Q: What does r²SCAN give for MnCa2O3 [Immm] (+3.6% uniaxial strain along [010])?
A: The m_e* is 1.02 m0.

Task: estimate the SG4 result for ZnIn2GeAs4 [I-42m] (remark: without LO-TO splitting).
Answer: maximum zone-center phonon frequency (no LO-TO splitting) 252 1/cm

Task: estimate the r2SCAN+D3(BJ)-ATM result for C13H10N4Se5 [C2] (remark: doubtful).
Answer: m_e* 2.79 m0

Task: estimate the HSE result for AuAgBaSiTe3Se [P1].
Answer: enthalpy of formation -0.7 eV/atom

Q: What does LDA (VWN) give for Al5Ni2Hf [I4/mmm]?
A: The density of states within about 0.2 eV of the Fermi energy is 0.302 states/eV per atom.

Task: estimate the HSE result for Bi2Ru [C2/m].
Answer: volume per atom 25 Å3/atom

Task: estimate the HSE result for CdS2O7 [P-1].
Answer: calculated bandgap 6.3 eV

Q: What does AM05 give for InAlW2O8 [P-3m1] (remark: doubtful)?
A: The m_e* is 2.33 m0.

Task: estimate the OFR2 result for NaNCO [R3m].
Answer: m_e* 0.62 m0

Task: estimate the GGA-PBEsol result for pyrochlore Ta2Ca2O7 (+0.8% uniaxial strain along [111]).
Answer: calculated smallest valence-to-conduction band gap at the same k-point 2.347 eV

Task: estimate the LDA result for NbMo3Se6Te2 [P3m1] (+1.6% biaxial strain in the (0001) plane) (remark: doubtful: the average over energy may be far from the value at the Fermi level itself, and can even change the other way).
Answer: density of states within about 0.4 eV of the Fermi energy 0.245 states/eV per atom

Task: estimate the LDA result for AlYO2S [P4mm] (remark: doubtful).
Answer: harmonic mean of the directional hole effective masses 0.758 m0

Q: What does GGA-PBEsol give for AlZr3O [Cmcm] (+1.5% biaxial strain in the (001) plane)?
A: The calculated bandgap is 0.0 eV.

Q: What does MACE-MPA-0+D3(BJ) (machine-learned potential) give for KCsI2O6 [Pm] (+0.75% biaxial strain in the (001) plane)?
A: The volume per atom is 20 Å3/atom.

Task: estimate the r2SCAN+D3(BJ) result for C2H2BClF3N [P-1] (at 1 GPa).
Answer: calculated bandgap 5.0 eV

Task: estimate the MS-B86bl result for Ta2Li2Se3S [P3m1].
Answer: harmonic mean of the directional hole effective masses 0.694 m0

Q: What does r²SCAN give for Zn3Mg2S2Te3 [R3m]?
A: The volume per atom is 26 Å3/atom.

Task: estimate the GGA-PBEsol result for CdMg7O8 [R-3m].
Answer: volume per atom 10 Å3/atom

Task: estimate the GGA-PBEsol result for γ-MgH2 [Pbcn] (+1.6% uniaxial strain along [010]).
Answer: volume per atom 10 Å3/atom
Measurements on unstrained MgH2 (P42/mnm) find a volume of 10.27 Å³/atom (diffraction).

Task: estimate the r²SCAN result for PdSn3 [Pmmn] (-1% biaxial strain in the (001) plane) (remark: doubtful: the k-mesh, or the interpolation on it, may be too coarse).
Answer: density of states within about 0.2 eV of the Fermi energy 0.447 states/eV per atom

Q: What does MS2 give for Ti [Fm-3m]?
A: The density of states within about 0.2 eV of the Fermi energy is 1.571 states/eV per atom and the ⟨v_F⟩ is 3.455 10⁵ m/s.

Task: estimate the r²SCAN result for orthorhombic IrSi (+0.5% biaxial strain in the (001) plane).
Answer: volume per atom 14 Å3/atom
As measured, unstrained IrSi (Pnma) has a volume of 13.99 Å³/atom (diffraction).

Task: estimate the GGA-PBEsol result for TiHfAsSb [P63mc].
Answer: density of states within about 0.4 eV of the Fermi energy 0.658 states/eV per atom

Q: What does rSCAN give for In2ScN3 [P3m1]?
A: The volume per atom is 15 Å3/atom.

Task: estimate the HSE result for TaGe2 [I4/mmm].
Answer: polycrystalline longitudinal sound velocity 5.606 km s⁻¹, polycrystalline transverse sound velocity 3.532 km s⁻¹ and Debye temperature derived from elastic moduli 459.2 K

Task: estimate the v2-sregTM result for WNb2Si3C6 [P3m1].
Answer: density of states within about 0.4 eV of the Fermi energy 0.284 states/eV per atom

Task: estimate the PBEsol+SOC result for CrAsSiO [Pmmn] (spins up-down-up-down).
Answer: total magnetic moment per atom 0.0 μB per atom

Task: estimate the r2SCAN+D4 result for GaInAl2Se2S2 [P1] (remark: doubtful: it includes the strain energy of another functional's geometry).
Answer: energy relative to the Cm ordering with 0% unlike pairs -6.537 meV/atom

Task: estimate the PET-OMat-S (machine-learned potential) result for CoNb2 [I4/mcm].
Answer: enthalpy of formation -0.2 eV/atom

Q: What does EAM (force field) give for Co4Pd5Ni [P2/m] (remark: without LO-TO splitting)?
A: The maximum zone-center phonon frequency (no LO-TO splitting) is 258 1/cm.

Task: estimate the r²SCAN result for WBa2O5 [Pnma] (+0.5% biaxial strain in the (001) plane).
Answer: volume per atom 15 Å3/atom

Task: estimate the GGA-PBEsol result for B6As [R-3m] (+2.25% shear strain between [0001] and [11-20]).
Answer: frequency of the lowest Γ-point optical mode (negative values denote imaginary frequencies) 222.8 1/cm, mean electronic dielectric constant ε_∞ 7.760 and zero-frequency electronic refractive index (directional average) 2.786